compound, symmetry, theory, remark, result, measured
Cd2SeO, P-4m2, DFT (r2SCAN), -, ΔHf -0.9 eV/atom, -
PdRbCsSi2, P3m1, DFT (PBEsol), -, B0 19 GPa, -
TaGe2, C2/m, CHGNet 0.3.0 (machine-learned potential), doubtful: it relaxed to a cell whose proportions differ from the given one's by over 8%, volume 18 Å³ per atom, TaGe2 (P6222): volume 15.79 Å³/atom (diffraction)
Ta3Nb3Pt2, Pmm2, hybrid DFT (HSE06), -, ΔHf -0.5 eV/atom, -